Mg3SSeTe [Imm2]
functional: BLYP+D3(BJ)
remark: without LO-TO splitting
highest zone-center phonon frequency: 346 cm⁻¹

CuCr5Se8 [F-43m], +2.4% biaxial strain in the (001) plane
functional: r²SCAN
density of states within about 0.4 eV of the Fermi level: 0.265 states/eV per atom
spin polarisation near the Fermi level: 81.79 %
largest spin moment on one atom: 3.559 μB
energy relative to the unstrained cell: 3.402 meV/atom
mean in-plane stress, positive in tension: 1.454 GPa

Ni7PtSn8 [P-3m1], -1.5% uniaxial strain along [1-100]
functional: r2SCAN+SOC
calculated band gap: 0.00 eV

delafossite GaAgO2 [R-3m]
functional: mBEEF
volume: 12.2 Å³ per atom
expt.: GaAgO2 (Pna21): volume = 13.59 Å³/atom (293 K, diffraction)

tricobalt phosphide [I-4]
functional: HSE
density of states within about 0.4 eV of the Fermi level: 0.214 states/eV per atom
spin polarisation near the Fermi level: -5.03 %
largest spin moment on one atom: 1.931 μB

Mn2CoS2O4 [Cm]
functional: LDA
remark: doubtful
spin polarisation near the Fermi level: 67.77 %

TiNbCo2Cu [P42/mnm]
functional: GGA-PBEsol
formation energy: -0.16 eV per atom

fluorite-type AuIn2, +5.4% shear strain between [001] and [110]
functional: HSE
remark: doubtful: the k-mesh, or the interpolation on it, may be too coarse
density of states within about 0.2 eV of the Fermi level: 0.307 states/eV per atom
mean Fermi velocity: 13.16 10⁵ m/s

Pt2Pd2Ni5 [C2/m]
functional: GGA-PBEsol
density of states within about 0.2 eV of the Fermi level: 1.597 states/eV per atom
spin polarisation near the Fermi level: -64.23 %
largest spin moment on one atom: 0.770 μB

TiVFeCo [F-43m], +1.6% biaxial strain in the (001) plane
functional: GGA-PBEsol
net magnetic moment: 0.43 μB per atom

magnesium orthogermanate [P-3m1]
functional: SCAN
remark: doubtful: it includes the strain energy of another functional's geometry
formation energy: -2.57 eV per atom

beta′-CuZn, +1.5% biaxial strain in the (111) plane
functional: LDA
volume: 12.0 Å³ per atom
expt.: unstrained CuZn (Pm-3m): volume = 12.77 Å³/atom (diffraction)